PbCd2S3 (Cc), -2.4% uniaxial strain along [010]
functional: r²SCAN+rVV10
calculated energy band gap: 2.1 eV

TaCrSiC (P-3m1), at 15 GPa
functional: LAK
calculated energy band gap: 0.0 eV

ordered In0.75Ga0.25Se (Cm), +2.4% uniaxial strain along [010]
functional: HSE06@PBE
calculated energy band gap: 0.6 eV

Ru2NiAl3 (Cmmm), +0.75% biaxial strain in the (001) plane
functional: DFT (PBE)
calculated energy band gap: 0.0 eV

GaAlO3 (R-3)
functional: SCAN
calculated energy band gap: 4.8 eV
lab value: GaAlO3 (alloy, R-3c): band gap = 6.45 eV (film, XPS energy-loss onset)

In6Ga2Te7S (Amm2), -2% uniaxial strain along [100]
functional: DFT (r2SCAN)
calculated energy band gap: 0.1 eV

cubic perovskite PbSnO3
functional: hybrid DFT (HSE06)
calculated energy band gap: 2.8 eV
lab value: PbSnO3 (Fd-3m): band gap = 2.8 eV (powder, UV-vis diffuse reflectance)

LaYTi2O6 (Pm)
functional: DFT (PBEsol)
calculated energy band gap: 0.0 eV

ordered Ge0.25Si0.75 (R3m), -2% biaxial strain in the (0001) plane
functional: HSE03
calculated energy band gap: 0.7 eV

GaBN2 (Pmm2)
functional: PBE0@PBE
calculated energy band gap: 4.4 eV

HfSSe (P3m1), +1.5% uniaxial strain along [1-100], other dimensions held
functional: GW (G0W0 from PBE)
calculated energy band gap: 1.3 eV

ordered Ta0.5Nb0.5As0.5P0.5 (Imm2), -2.4% biaxial strain in the (010) plane
functional: optB86b-vdW
calculated energy band gap: 0.0 eV

YScInN3 (P3m1), -2% uniaxial strain along [0001]
functional: DFT (r2SCAN)
calculated energy band gap: 1.6 eV

SrSnO3 (P63/mmc)
functional: HSE03
calculated energy band gap: 3.5 eV
lab value: SrSnO3 (Pnma): band gap = 4.1 eV

CuPbF6 (P-1)
functional: HSEsol
calculated energy band gap: 1.6 eV

ordered Na0.5Li0.5AgIn2S4 (C2), +4.5% biaxial strain in the (001) plane, other dimensions held
functional: HSE06@PBE
calculated energy band gap: 2.0 eV

Li2SrTa2Se7 (I4/mmm)
functional: DFT (PBE)
calculated energy band gap: 0.0 eV

CuPt-ordered In0.5Ga0.5Sb (R3m)
functional: r²SCANh
calculated energy band gap: 0.3 eV
lab value: In0.5Ga0.5Sb (alloy, F-43m): band gap = 0.43 eV

HfTa2NbN4 (P-6m2)
functional: DFT (r2SCAN)
calculated energy band gap: 0.0 eV

NaTaO3 (Pnma)
functional: HSE06@PBE
calculated energy band gap: 4.1 eV
lab value: band gap = 4.0 eV (orthorhombic perovskite)

CuPt-ordered Ga2PAs (R3m), +0.8% uniaxial strain along [0001]
functional: DFT (LDA)
calculated energy band gap: 0.5 eV
lab value: unstrained GaP0.5As0.5 (alloy, F-43m): band gap = 2.05 eV

ScNbSi2 (Pmn21), +2.4% biaxial strain in the (010) plane
functional: DFT (LDA)
calculated energy band gap: 0.0 eV

HfSiO4 (Ima2)
functional: HSE06@PBE
calculated energy band gap: 6.1 eV
lab value: HfSiO4 (amorphous): band gap = 6.0 eV

Zr2CN (Pnma)
functional: DFT (PBEsol)
calculated energy band gap: 0.0 eV

CoPtNi2Si4 (Pm), +2% biaxial strain in the (010) plane, other dimensions held
functional: DFT (PBE)
calculated energy band gap: 0.0 eV

SrCaAsI (Pmm2), +0.5% biaxial strain in the (001) plane
functional: HSE03
calculated energy band gap: 1.1 eV

WReSnSe6 (Cm)
functional: PBE+D3(BJ)
calculated energy band gap: 0.0 eV

Ru3Co2Ga5 (R-3m), -1.5% biaxial strain in the (0001) plane
functional: DFT (PBE)
calculated energy band gap: 0.0 eV

Hf2Ta2NbC5 (R-3m)
functional: DFT (PBEsol)
calculated energy band gap: 0.0 eV

ordered InGa0.5Al0.5O3 (Cm), -2% uniaxial strain along [010]
functional: DFT (PBE)
calculated energy band gap: 1.5 eV

t-Se, +1.6% biaxial strain in the (10-10) plane, other dimensions held
functional: PBE+D3(BJ)
calculated energy band gap: 0.3 eV
lab value: unstrained Se (grey (trigonal), P3121): band gap = 1.8 eV

NbPtS4 (C2/m), at 1 GPa
functional: MS2
calculated energy band gap: 0.0 eV